Crystal & Symmetry & Theory & Volume [Å³/atom] & experiment \\
\hline
Co2RhGa4 & I4/mmm & r²SCAN & 13.8 & - \\
Mn3CoSi4 & R3 & r²SCAN & 11.5 & - \\
Li3As & P63/mmc & r²SCAN+rVV10 & 15.8 & volume = 16.27 Å³/atom (diffraction) \\
SrZrN2 & P-6m2 & r²SCAN & 14.4 & - \\
SrCoSi & P4/nmm & GGA-PBEsol & 21.9 & - \\
BiMnO3 & P21/m & r²SCAN+U & 13.6 & - \\
PtVSbS6 & P-1 & HSE06+D3 & 19.2 & - \\
NaZnBi & F-43m & r²SCAN+rVV10 & 24.6 & - \\
MnSeO4 & Cmcm & r²SCAN+U+rVV10 & 12.9 & MnSeO4 (Pnma): volume = 13.39 Å³/atom (diffraction) \\
CuSc2S4 & Fd-3m & r²SCAN & 20.0 & - \\
Li4Mg4Zn4Ta7VN20 & P1 & HSE & 12.7 & - \\
Fe2P3O10Cl & C2 & r²SCAN & 16.0 & - \\
Mn2SiO4 & I-42d & r²SCAN+U & 12.3 & Mn2SiO4 (Pnma): volume = 11.61 Å³/atom (diffraction) \\
CoSnSi2 & P-3m1 & r²SCAN & 16.2 & - \\
ordered Co3Ge0.5Si0.5 & P4/mmm & r²SCAN & 11.0 & - \\
ordered Hg0.25Zn0.75Se0.75S0.25 & R3m & r²SCAN & 23.4 & - \\
Sr3V2MoGe3 & Pmma & r²SCAN & 23.6 & - \\
Mn3InGaAs4 & P3m1 & r²SCAN+rVV10 & 19.5 & - \\
PmP2O6Br & P-1 & r²SCAN+rVV10 & 18.2 & - \\
Cr2GeC & P63/mmc & r²SCAN & 11.8 & - \\
Zr5Al3C2 & I4/mmm & r²SCAN & 17.5 & - \\
Pr2NiO4 & P42/ncm & r²SCAN+U & 13.4 & volume = 13.10 Å³/atom (diffraction) \\
BiCoMn2O6 & C2221 & r²SCAN+U+rVV10 & 11.4 & - \\
Ca2TiSe4 & P2/c & r²SCAN & 26.1 & - \\
Ga2ZrO5 & P21/c & r²SCAN & 10.5 & - \\
Hf3S5 & R-3m & r²SCAN+rVV10 & 20.5 & - \\
BiAlSe2F4 & P-1 & r²SCAN+rVV10 & 18.6 & - \\
Cd4SnAs4 & P-43m & r²SCAN+rVV10 & 26.7 & - \\
KSrTiRuO6 & F-43m & r²SCAN+U & 11.9 & - \\
Re2MnB & Cmcm & GGA-PBEsol & 11.3 & - \\
PdZrO3 & P21 & r²SCAN & 11.8 & - \\
Au2MoS4 & P63/mmc & r²SCAN+rVV10 & 19.1 & - \\